Calculated properties

LaMn5Co2O12 (space group C2/m, No. 12) was studied in DFT (r2SCAN), where its largest on-site spin moment equals 3.880 μ_B.
Experiment gives NaMgF3 (Pnma) a formation enthalpy of -1702 kJ/mol (powder, 298 K, precipitation calorimetry). Within DFT-PBEsol, sodium magnesium trifluoride (space group Pm-3m, No. 221) is found to have an E_f of -3.19 eV atom⁻¹.
Within PET-MAD-S 1.6+D3(BJ) (machine-learned potential), ordered W0.75Mo0.25S2 (space group Imm2, No. 44) (-3% biaxial strain in the (010) plane) is found to have a V/N of 17.0 Å³/atom.
HfCoNiSi2 (space group F222, No. 22) (I-4m2 order) was studied in DFT-PBE, where its V/N equals 13.5 Å³/atom.
Within DFT-PBEsol, ordered Sn0.125Si0.875C (space group P3m1, No. 156) is found to have a calculated smallest direct gap of 2.415 eV.
InGa2P2Sb (space group P3m1, No. 156) was studied in DFT-PBEsol, where its average DOS within approximately ±0.2 eV of the Fermi level equals 0.157 states/eV per atom.
Within rev-vdW-DF2, CdI2-type platinum(IV) selenide is found to have an average DOS within approximately ±0.2 eV of the Fermi level of 0.226 states/eV per atom and an avg. Fermi velocity v_F of 4.156 10⁵ m/s.
Within DFT (r2SCAN), Co3TeO6 (space group R3) (remark: not the ground state) is found to have an E_f of -1.15 eV atom⁻¹.
Within PBE+D4, As2Te2S (space group R3m) is found to have a V/N of 24.2 Å³/atom.
Cs2PtC2 (space group P-3m1, No. 164) (+4.5% uniaxial strain along [0001]) was studied in DFT-PBEsol, where its strain energy equals 43.44 meV/atom and its axial stress under uniaxial loading (tensile positive) equals 10.23 GPa.
GaBN2 (space group P3m1, No. 156) was studied in PET-OMAD-S (machine-learned potential), where its modulus of rigidity (Hill average) equals 128.2 GPa, its E_Hill equals 326.7 GPa, its C11 equals 375.1 GPa, its C12 equals 175.1 GPa, its C13 equals 113.8 GPa and its C33 equals 646.1 GPa.
Within DFT-PBEsol, BaSi6N8 (space group Imm2, No. 44) (+1.8% shear strain between [001] and [010]) is found to have a directionally averaged hole effective mass (harmonic mean) of 1.758 m_0, a strain energy of 0.909 meV/atom and a shear stress of 1.350 GPa.